Cl2O5Sc2Sr3 (I4/mmm, no. 139)
functional: HSE06
computed Eg (direct): 6.07 eV

MoSiO4 (P-1)
functional: HSE06
computed Eg (direct): 3.26 eV

AlNaSe2 (I4/mcm, no. 140)
functional: HSE06
computed Eg (direct): 3.51 eV

LiPtScSn (F-43m, no. 216)
functional: r2SCAN+rVV10
computed Eg (direct): 1.57 eV

BrHgRbSe (C222_1, no. 20)
functional: r2SCAN+rVV10
computed Eg (direct): 1.23 eV

CsVN2 (Fd-3m)
functional: HSE06
computed Eg (direct): 1.28 eV

Cl4INa (P4/mbm, no. 127)
functional: HSE06
computed Eg (direct): 3.34 eV

ordered Mg0.5Cd0.5Br2 (R-3m, no. 166)
functional: HSE06
computed Eg (direct): 4.45 eV

CaO2Tl2 (R-3m, no. 166)
functional: HSE06
computed Eg (direct): 2.48 eV
density: 7.96 g/cm^3
energy above the lowest-energy combination of other phases: -14 meV/atom

GeNa2S2 (P2_1/m, no. 11)
functional: r2SCAN
computed Eg (direct): 1.02 eV

Ba3Ti2O7 (Fmm2)
functional: HSE06
computed Eg (direct): 4.04 eV

ordered Cs0.25Li0.75F (P-62c, no. 190)
functional: HSE06
computed Eg (direct): 8.22 eV

FeSbO4 (Cmmm)
functional: HSE06
computed Eg (direct): 3.33 eV

F6In2Si (C2/m, no. 12)
functional: r2SCAN+rVV10
computed Eg (direct): 3.88 eV

CaZn2As2 (P-3m1)
functional: HSE06
computed Eg (direct): 1.32 eV

Br2Cd3Se2 (Pmc2_1, no. 26)
functional: HSE06
computed Eg (direct): 2.17 eV

AuO4P (C2/c, no. 15)
functional: HSE06
computed Eg (direct): 3.67 eV

ZnSiSbAs (Cc)
functional: HSE06
computed Eg (direct): 1.54 eV
computed energy gap including spin-orbit interaction: 1.34 eV
density: 4.92 g/cm^3
energy above the lowest-energy combination of other phases: 42 meV/atom

δ-S3Y2
functional: r2SCAN
computed Eg (direct): 1.87 eV
experimental value: band gap 2.58 eV (monoclinic)

S4Tl2Zn (I-4, no. 82)
functional: r2SCAN+rVV10
computed Eg (direct): 0.97 eV

GaInO4Zn (R3m, no. 160)
functional: HSE06
computed Eg (direct): 3.01 eV
experimental value: GaInO4Zn (R-3m): band gap 3.27 eV (powder, optical gap)

RbLiCl2 (Cmcm)
functional: HSE06
computed Eg (direct): 6.56 eV

pyrite-type MgTe2
functional: HSE06
computed Eg (direct): 1.84 eV

Cu2HfSb4Sr3 (I-42d, no. 122)
functional: r2SCAN
computed Eg (direct): 0.57 eV
computed energy gap including spin-orbit interaction: 0.46 eV